DFT results

formula, space group, case, measured, functional, remark, result
trigonal Tb2O3, P-3m1, -, Tb2O3 (C2/m): volume 14.19 Å³/atom (diffraction), PET-OMat-S (machine-learned potential), -, volume 14.0 Å³ per atom
monoclinic ordered Sr0.5Ca0.5P2, C2, at 3 GPa, -, PET-OMat-S (machine-learned potential), doubtful: it relaxed to a cell whose proportions differ from the given one's by over 8%, volume 21.0 Å³ per atom
rhombohedral Sc4Ag2MgAl, R-3m, -, -, r2SCAN, -, volume 20.7 Å³ per atom
trigonal RbCoO6I, P312, -, -, MACE-MPA-0 (machine-learned potential), -, volume 15.5 Å³ per atom
monoclinic Y2ZnHfO6, C2/m, -, -, r2SCANh, -, calculated smallest direct gap 5.414 eV
Sr2AgO2I, R-3m, -, -, r2SCAN, -, elastic constant C33 86.12 GPa; elastic constant C44 14.56 GPa; Poisson's ratio (Hill average) 0.331; longitudinal speed of sound in a polycrystal 3.905 km/s; transverse speed of sound in a polycrystal 1.961 km/s; elastic Debye temperature 224.1 K
monoclinic C10H6Al2F4N4, C2/m, on the lattice of C10H6Ga2F4N4, -, SCAN0, -, calculated band gap 5.92 eV
cubic CrAl12, Im-3, -, -, HSE06, doubtful: it includes the strain energy of another functional's geometry, formation energy 0.01 eV per atom
monoclinic Ca2Au2Ga3Al, Cm, +1.2% uniaxial strain along [100], -, r2SCAN, -, longest distance from Al to its first shell of neighbours 2.834 Å; mean transverse strain -0.228 %
Co3Ag2Cu, C2/m, -, -, r2SCAN, -, density of states within about 0.2 eV of the Fermi level 0.574 states/eV per atom; spin polarisation near the Fermi level -57.07 %; largest spin moment on one atom 1.944 μB
orthorhombic BaCaTi2O6, Amm2, -1.5% biaxial strain in the (010) plane, -, r2SCAN, -, volume 12.0 Å³ per atom
monoclinic AuPb, P2_1/m, -, -, PBEsol, -, lowest optical phonon at the zone centre (negative if imaginary) 29.40 cm⁻¹
Ni2In-type CaH2, P63/mmc, started as P63/mmc, -, PBEsol+D3, -, calculated smallest direct gap 2.683 eV
hexagonal Fe6CGe2, P-62m, -, -, MACE-MPA-0 (machine-learned potential), -, formation energy 0.00 eV per atom
Na2ZnBr4, Cmmm, -1% biaxial strain in the (001) plane, unstrained Na2ZnBr4 (Pnma): volume 29.81 Å³/atom (diffraction), HSE06, -, volume 28.3 Å³ per atom
monoclinic TaNbGaC, Pm, -, -, PET-MAD-S 1.6 (machine-learned potential), -, volume 14.3 Å³ per atom
tetragonal SrBi4O6Br2, I4/mmm, -, -, BEEF-vdW, -, density of states within about 0.4 eV of the Fermi level 0.200 states/eV per atom
trigonal AgGaS2, P3m1, +3% uniaxial strain along [11-20], -, PBEsol, doubtful, hole mass (harmonic mean over directions) 0.557 m_e
Na3FeO4, I4/mmm, -, -, LDA, not the ground state, density of states within about 0.2 eV of the Fermi level 0.571 states/eV per atom; spin polarisation near the Fermi level -16.83 %; largest spin moment on one atom 2.744 μB
tetragonal Mg3Ag2P2S, P4/mmm, -, -, PET-OMAD-S (machine-learned potential), -, lowest optical phonon at the zone centre (negative if imaginary) 40.80 cm⁻¹
monoclinic C18Br2F10N2S2, P2_1/c, -, -, HSE06+D3, -, calculated band gap 3.21 eV
Na2LaScTe4, P2/m, -, -, PET-OMat-S (machine-learned potential), -, shear modulus (Hill average) 16.29 GPa; Young's modulus (Hill average) 41.10 GPa; Poisson's ratio (Hill average) 0.262; longitudinal speed of sound in a polycrystal 3.264 km/s; transverse speed of sound in a polycrystal 1.854 km/s; elastic Debye temperature 192.4 K
MgPbSnSe3, P3m1, -, -, r2SCAN, -, calculated band gap 0.38 eV
C4H6N4O3S2, P-1, at 2 GPa, -, N12, doubtful, hole mass (harmonic mean over directions) 5.476 m_e